When monoclinic C2 Mo2 N4 Nb3 W1 (Cm) is calculated with DFT (PBEsol), the volume is 10.4 A^3/atom. We ran WC on rhombohedral Bi (R-3m) (-1.5% uniaxial strain along [11-20]) (remark: doubtful: the k-mesh, or the interpolation on it, may be too coarse) and found that its D(E) averaged from about 0.2 eV below to about 0.2 eV above E$_F$ is 0.127 states/eV per atom. When triclinic Al1 Ga4 N1 P4 (P1) (-1.6% biaxial strain in the (001) plane) is calculated with HSE06 hybrid DFT, the lattice parameter along the a axis is 5.173 Å, the unit-cell parameter b is 6.317 Å, the length of lattice vector c is 6.475 Å, the mass density is 4.161 g/cm^3, the avg. NN distance r$_{NN}$ is 2.139 Å and the minimum first-shell distance around P is 2.318 Å. We ran DFT (PBEsol) on monoclinic Cd4 Se2 Te3 Zn1 (Cm) and found that its volume is 30.3 A^3/atom. We ran r2SCAN meta-GGA on rock-salt PbTe (Fm-3m) and found that its mass density is 7.965 g/cm^3, its avg. NN distance r$_{NN}$ is 3.268 Å, its lattice parameter along the a axis is 6.536 Å and its min. NN distance for Pb is 3.268 Å. Experiment gives it a density of 8242 kg/m³ (cubic, 300 K) and a = 6.461 Å (rock-salt, single crystal, stoichiometric). When Cu2ZnSnS4 (Fmm2) is calculated with r2SCAN meta-GGA, the volume is 19.8 A^3/atom. Measurements on Cu2ZnSnS4 (I-4) find a volume of 20.02 Å³/atom (293 K, diffraction). We ran r2SCAN meta-GGA on tetragonal Ba1 Mg1 Ni5 P2 (P4/mmm) (+1% uniaxial strain along [110], other dimensions held) and found that its avg. NN distance r$_{NN}$ is 2.382 Å, its minimum first-shell distance around Ba is 3.432 Å and its longest Ba bond length in the first coordination shell is 3.468 Å. We ran MACE-MPA-0 (machine-learned potential) on tetragonal Ag1 Co2 Ni1 (P4/mmm) and found that its ΔH$_f$ is 0.34 eV/atom. When rhombohedral Hg1 K4 P2 (R$\bar{3}$m) (+1% biaxial strain in the (11-20) plane, other dimensions held) is calculated with r2SCAN meta-GGA (remark: doubtful), the harmonic mean of the directional hole effective masses is 2.428 mₑ. When orthorhombic Al4 Ni1 Ti1 (F222) is calculated with DFT (PBEsol), the D(E) averaged from about 0.2 eV below to about 0.2 eV above E$_F$ is 0.812 states/eV per atom. When tetragonal In1 Pb2 (I4/mmm) is calculated with LDA (VWN), the D(E) averaged from about 0.2 eV below to about 0.2 eV above E$_F$ is 0.504 states/eV per atom. We ran CHGNet 0.3.0 (machine-learned potential) on orthorhombic Pd3 Zn1 (Cmmm) (on the lattice of Pd3Au) and found that its arithmetic mean of the Voigt and Reuss shear moduli is 13.45 GPa, its Young's modulus (Voigt–Reuss–Hill average) is 38.74 GPa, its ν$_H$ is 0.440, its v$_L$ (polycrystal) is 3.551 km/s, its polycrystalline shear wave velocity is 1.163 km/s and its Debye temperature Θ$_D$ from the average sound velocity is 156.2 K.